DFT results

tetragonal KRb4CuO2Se [P4/mmm]
functional: r2SCAN meta-GGA
remark: doubtful
hole mass (harmonic mean over directions): 2.775 m_e

orthorhombic GaIn4N5 [Imm2]
functional: DFT (PBEsol)
elastic Debye temperature: 403.9 K

TaS [I41md]
functional: PET-MAD-S 1.6 (machine-learned potential)
lowest optical phonon at the zone centre (negative if imaginary): 101.0 cm⁻¹

monoclinic FeCo2Ni5 [P2/m]
functional: DFT (PBEsol)
bulk modulus: 230 GPa

tetragonal CdZn4STe4 [I-4]
functional: MACE-MPA-0 (machine-learned potential)
volume: 29 Å³ per atom

tetragonal In2Ga2AlP5 [I-4m2]
functional: r2SCAN meta-GGA
hole mass (harmonic mean over directions): 0.246 m_e
shear modulus (Hill average): 45.38 GPa
Young's modulus (Hill average): 114.5 GPa
elastic constant C11: 149.9 GPa
elastic constant C12: 30.38 GPa

tetragonal Cu2InBSe4 [I-4]
functional: SG4
bulk modulus: 79 GPa

monoclinic Al7GaC2O8 [Cm]
functional: r2SCAN meta-GGA
highest zone-centre vibration of the computed cell: 910.5 cm⁻¹
energy of mixing from Al4CO4 and Ga4CO4 in the Cmc21 structure: 1.367 meV/atom

monoclinic In2S3 [C2/m], fixed Sn2S3 cell
functional: r2SCAN+rVV10
remark: without LO-TO splitting
highest zone-center phonon: 288 cm⁻¹
experimental value: unstrained In2S3 (tetragonal defect spinel, I41/amd): highest zone-centre phonon 367 cm⁻¹ (Raman scattering)

monoclinic Sc6In3PN2 [C2/m]
functional: HSE06 hybrid DFT
volume: 19 Å³ per atom

ε-Au3In, -3% strain along [001], no Poisson relaxation
functional: DFT (PBEsol)
lowest optical phonon at the zone centre (negative if imaginary): 55.52 cm⁻¹

tetragonal Ta2AgGa5 [P4/mmm]
functional: SevenNet-0 (machine-learned potential)
formation energy: 0.0 eV per atom